Compound & Symmetry & System & Method & Result & lab value \\
\hline
reidite (ZrSiO$_4$) & - & - & r2SCAN & onset of strong absorption (10 per μm) 4.930 eV; reflectance at 589 nm 12.23 %; refractive index at 589 nm 2.075; extinction coefficient at 589 nm 0.000; refractive index at 193 nm 2.618; extinction coefficient at 193 nm 0.525 & ZrSiO4 (zircon, I41/amd): refractive index = 1.96 \\
CaWO$_4$ & #88 & - & HSE06 & volume 13.2 Å³/atom & volume = 13.02 Å³/atom (298 K, diffraction) \\
Nb$_2$V$_2$CrMoAl$_2$ & #6 & (1+1) SL & PBEsol & volume 14.7 Å³/atom & - \\
Ti$_2$Ni$_3$ & #63 & - & r2SCAN & density 7.162 g/cm³; mean distance to the nearest neighbour 2.442 Å; lattice constant a 13.23 Å; lattice constant b 4.440 Å; lattice constant c 4.291 Å; mean distance from Ni to its 12 nearest neighbours 2.609 Å & - \\
Sc$_2$Ru & #123 & - & PBEsol & density of states within about 0.4 eV of the Fermi level 0.924 states/eV per atom & - \\
TlRbLi$_2$TeSe & #25 & (3+3) SL & CAM-B3LYP & calculated band gap 4.25 eV & - \\
Hf$_2$NiCu$_3$Ga$_2$ & #156 & - & OFR2 & density of states within about 0.4 eV of the Fermi level 0.441 states/eV per atom & - \\
LaCuInGa$_2$ & #44 & - & PBEsol & energy of formation -0.51 eV/atom & - \\